triclinic C₁₈H₁₆N₂O₄ [No. 2], at 3 GPa; r2SCAN+D3(BJ); V/N 8.0 Å3/atom [experiment: C18H16N2O4 (P-1) at ambient pressure: volume = 9.92 Å³/atom (293 K, diffraction)]
trigonal Ag₅Cu₄Ge₂Sb [No. 156], on the lattice of Ni5Cu4Ge2Sb; r2SCAN meta-GGA; density of states N(E) averaged over approximately E_F ± 0.4 eV 0.227 states/eV per atom